NbIrCo in P63/mmc, at 12 GPa / PET-OMAD-S (machine-learned potential) / mean atomic volume 13 Å³/atom
magnesium nitride Mg3N2 in R-3c, -0.5% [0001] uniaxial strain / r2SCAN meta-GGA / mean atomic volume 12 Å³/atom
RbScC2O6 in R-3 / SevenNet-0 (machine-learned potential) / mean atomic volume 14 Å³/atom
cadmium tin zinc telluride CdSnZn2Te4 in C2/m / HSE06 hybrid DFT / mean atomic volume 27 Å³/atom
Ag2GeS3 in Cmc21 / r2SCAN meta-GGA / mean atomic volume 22 Å³/atom; vs measured: volume 22.06 Å³/atom (diffraction)
Ag2CuGaF6 in C2/m / PBEsol+D3(BJ) / mean atomic volume 13 Å³/atom
Hf3ZrAu4Al4 in Imm2 / HSE06 hybrid DFT / mean atomic volume 18 Å³/atom
SnGeSi in Imm2 / vdW-DF-cx / mean atomic volume 20 Å³/atom
Ge3C in R-3m, +1.6% biaxial strain in the (0001) plane / r2SCAN meta-GGA / mean atomic volume 18 Å³/atom
Nb-Ta-Mo compound Nb4TaMo in P-3m1 / r2SCAN+SOC / mean atomic volume 18 Å³/atom
Zr-Pd-Ni-Al compound ZrPdNiAl in F-43m / GGA-PBEsol / mean atomic volume 15 Å³/atom
Mn3Ga2Al in Cmmm / HSE06 hybrid DFT (remark: doubtful) / mean atomic volume 16 Å³/atom
Sc2HfInC in P4/mmm, +1% uniaxial strain along [110] / GGA-PBEsol / mean atomic volume 18 Å³/atom
Ga2Al2As3P in Cmm2 / DFT-LDA / mean atomic volume 22 Å³/atom
ReO3-type CaHfF6 / M06-SX / mean atomic volume 19 Å³/atom
Mg-V-Rh compound Mg3VRh4 in R-3m / GGA-PBEsol / mean atomic volume 14 Å³/atom